compound & symmetry & system & method & remark & result & experiment \\
\hline
hexagonal W3OsC2 & P-6m2 & (20-21)-oriented surface & r²SCAN & - & surface energy 3.5 J/m2 & - \\
orthorhombic Mn2IrB2 & Cmmm & - & r²SCAN & - & shear modulus 163 GPa; Young's modulus 395 GPa & - \\
trigonal PbMgIn4Te4I4 & P3m1 & - & r2SCAN+rVV10 & - & net magnetic moment 0.0 μB/atom & - \\
trigonal Bi2Pd5Te6Br2 & P-3m1 & (0001)-oriented surface & r2SCAN+rVV10 & - & surface energy 0.1 J/m2 & - \\
BaGeO3 & P212121 & - & HSE06 & - & calculated least direct gap 5.55 eV & - \\
monoclinic FeAsO4 & - & - & HSE06 & - & calculated least direct gap 4.17 eV & - \\
Zr4BN3 & Pm-3m & - & r²SCAN & - & formation energy -1.7 eV/atom & - \\
Y7Cr8O24 & Cm & - & r²SCAN & the magnetic order is undecided & net magnetic moment 0.2 μB/atom & - \\
tetragonal NaCaPd6 & P4/mmm & - & r²SCAN & the magnetic order is undecided & largest atomic moment 0.09 μB; magnetisation 0.03 T; size of the spin polarisation at Fermi level 12 %; lead of parallel spins over the best other order 0.0 meV per magnetic atom & - \\
monoclinic Li3TaO4 & P2/c & - & HSE06 & - & calculated band gap 6.2 eV & Li3TaO4 (alloy, Fm-3m): band gap = 4.65 eV \\
monoclinic Dy2O3 & C2/m & - & r²SCAN & - & volume 14 Å³/atom & Dy2O3 (Ia-3): volume = 15.01 Å³/atom (diffraction) \\
trigonal La4IrCu2Si3HCl & P3m1 & - & r²SCAN & - & bulk modulus 75 GPa & - \\
monoclinic Y8Co4PdSi4H3I7 & Cm & - & r²SCAN & - & density 5.03 g/cm³; cohesive energy 4.26 eV/atom; states at Fermi level 0.236 per eV per atom & - \\
tetragonal TiRe2 & I4/mmm & (103)-oriented surface & r²SCAN & - & work function 4.8 eV & - \\
monoclinic Rb8AuMo8Sb7O48 & C2 & - & r²SCAN & - & density 4.94 g/cm³; energy above competing phases 24 meV/atom; cohesive energy 4.75 eV/atom & - \\
Ag2HgSiSeS3 & Cm & - & r²SCAN & - & bulk modulus 54 GPa & - \\